At the HSE level, the (100) surface of MgHgTe2 in Pmn21 (11.5 Å film) shows a surface energy per unit area of 0.24 J/m2.
At the HSE level, a neutral Al vacancy in CrAlSe3 in Cmc21 (30-atom cell) (remark: doubtful) shows a calculated max. energy gap near EF of 0.383 eV, a calculated energy of the lowest unoccupied state relative to the highest occupied state of 0.383 eV, a net μ_spin per cell of 15 Bohr magnetons and a max. atomic spin moment ms of 3.146 Bohr magnetons.
At the HSE level, the (010) AsCa2MgP surface in Cmc21, orthorhombic (slab thickness = 7.9 Å) shows an average nearest-neighbor distance ⟨dNN⟩ of 2.643 Å, a geometric slab thickness excluding atomic radii of 5.918 Å and a shortest interatomic distance d_min of 2.432 Å.
At the HSE level, a neutral Sn vacancy (next to 1 Ag and 6 Au) in Au5Ag3In6Sn2 in Pmm2 (32-atom cell) (remark: doubtful) shows a density of states within about 0.4 eV of the Fermi energy of 0.319 states/eV per atom.
According to vdW-DF-C09, a neutral Ti vacancy in ZrTi2TaGe2 in P4mm (24-atom cell) has a density of states within about 0.4 eV of the Fermi energy of 0.766 states/eV per atom.
At the optB88-vdW level, the (100) facet of ZrS2 (zirconium disulphide) in P21/m, monoclinic (slab thickness = 19.2 Å) shows an IP of 6.27 eV. Experimentally, ZrS2 (P-3m1) has an ionisation energy of 6.9 eV (single crystal, (001) face, photoemission threshold).
According to HSE, the (101) AlSb2Ti5 surface in I4/mcm, tetragonal (slab thickness = 9.2 Å) has a calculated bandgap of 0.00 eV.
At the GGA-PBEsol level, neutral In_{Tl} in I4In2RbTl in P2/m, monoclinic (relative to the pure elements, supercell of 32 atoms) shows an E_f of 0.41 eV.